Simulation summary

When TiBe$_{16}$Ge$_{15}$As$_{32}$ (P$\bar{4}$, No. 81) is calculated with r2SCANh, the volume is 19.7 Å³ per atom.

We ran r2SCANh on Mg$_{32}$Si$_{15}$P (Im$\bar{3}$m, No. 229) (no spin) and found that its volume is 21.0 Å³ per atom.

We ran HSE06+D3 on Al$_{4}$SnSb$_{2}$Te (I$\bar{4}$2m, No. 121) and found that its volume is 28.5 Å³ per atom.

We ran r²SCAN on Ba$_{2}$Sc$_{2}$O$_{5}$ (C2/m, No. 12) and found that its volume is 16.5 Å³ per atom.

We ran r²SCAN on SrCu$_{5}$Al$_{7}$ (Imm2, No. 44) and found that its volume is 15.2 Å³ per atom.

When Ba$_{2}$Sb$_{3}$ (P2$_{1}$/c, No. 14) is calculated with r2SCAN+rVV10, the volume is 37.4 Å³ per atom.

We ran r²SCAN on Mn6FeSnN2 (Fm-3m) and found that its volume is 12.6 Å³ per atom.

We ran r²SCAN on Ba24Cr7TeO48 (Cm) and found that its volume is 20.4 Å³ per atom.

When MgGa$_{2}$SiN$_{4}$ (I$\bar{4}$2m, No. 121) is calculated with optB86b-vdW, the volume is 11.1 Å³ per atom.

We ran r²SCAN on Tl$_{4}$Nb$_{4}$O$_{13}$ (F$\bar{4}$3m, No. 216) and found that its volume is 14.3 Å³ per atom.

When DySCl (P2$_{1}$/c, No. 14) is calculated with r2SCAN+rVV10, the volume is 24.1 Å³ per atom.

When Ag$_{24}$Sb$_{7}$PS$_{32}$ (Cm, No. 8) is calculated with r2SCANh, the volume is 23.9 Å³ per atom.

We ran r2SCAN+U on CrTi7F24 (P-1) and found that its volume is 13.4 Å³ per atom.

We ran r²SCAN on fcc Fe$_{23}$B$_{6}$ and found that its volume is 10.4 Å³ per atom. When it is measured, the volume is 10.74 Å³/atom (diffraction).

When Mn2AlSi (I4/mmm) is calculated with r²SCAN, the volume is 12.9 Å³ per atom.

When Zr$_{6}$Ga$_{2}$C (P2$_{1}$/c, No. 14) is calculated with PBEsol, the volume is 19.1 Å³ per atom.

When Nd6OsTe2 (P-62m) is calculated with r2SCAN+rVV10, the volume is 28.9 Å³ per atom.

We ran r2SCAN+U on MgNb$_{8}$Mo$_{7}$O$_{32}$ (Cm, No. 8) and found that its volume is 11.9 Å³ per atom.

When CaThMn$_{4}$Ge$_{4}$ (Cmmm, No. 65) is calculated with r²SCAN, the volume is 18.9 Å³ per atom.

When LaHg2Bi (P4/mmm) is calculated with r2SCAN+rVV10, the volume is 27.6 Å³ per atom.

We ran r2SCAN+rVV10 on LaAg3Sn2 (P6/mmm) and found that its volume is 23.1 Å³ per atom.

We ran HSE06+D3 on Pb$_{2}$HgO$_{2}$F$_{2}$ (C2/m, No. 12) and found that its volume is 18.5 Å³ per atom.

When Li$_{2}$ZrTeO$_{6}$ (R3, No. 146) is calculated with r²SCAN, the volume is 10.7 Å³ per atom. Measurements on Li2ZrTeO6 (R3) find a volume of 10.69 Å³/atom (diffraction).

When huntite-type HoFe3(BO3)4 (R32) is calculated with r2SCAN+U, the volume is 9.9 Å³ per atom.

When Sr$_{2}$NbO$_{4}$ (I4/mmm, No. 139) is calculated with r²SCAN, the volume is 14.6 Å³ per atom.

When Cu$_{8}$In$_{4}$Al$_{4}$Te$_{15}$I (P1, No. 1) is calculated with HSEsol, the volume is 28.5 Å³ per atom.

We ran r2SCAN+U on Ca8BiMo15O32 (C2/m) and found that its volume is 13.1 Å³ per atom.

When PrY3Bi8Ta4O28 (P2/m) is calculated with r²SCAN, the volume is 14.7 Å³ per atom.

We ran r2SCAN+rVV10 on Nb$_{5}$S$_{4}$ (I4/m, No. 87) and found that its volume is 17.1 Å³ per atom.

We ran r²SCAN on Pt$_{5}$CdP (P4/mmm, No. 123) and found that its volume is 15.7 Å³ per atom.

We ran HSE06 on tristrontium aluminate (R$\bar{3}$, No. 148) and found that its volume is 15.4 Å³ per atom.

We ran r2SCAN+rVV10 on 2H-niobium(IV) selenide and found that its volume is 22.6 Å³ per atom. In experiments on it, the volume is 21.44 Å³/atom (diffraction).